Calculated properties

1. M-yttrium tantalate [No. 15], +3% uniaxial strain along [100], other dimensions held: r²SCAN calculated lowest direct band-gap energy E_dir 4.845 eV [expt.: unstrained YTaO4 (C2/c): band gap 5.0 eV (transmittance)]
2. magnesium thallium bismuth chloride MgTlBiCl₆ [No. 149], +2.4% biaxial strain in the (11-20) plane, other dimensions held: HSE06 calculated lowest direct band-gap energy E_dir 4.642 eV, total energy per atom referenced to zero strain 3.812 meV/atom, half-trace of the in-plane stress tensor (compression negative) 0.742 GPa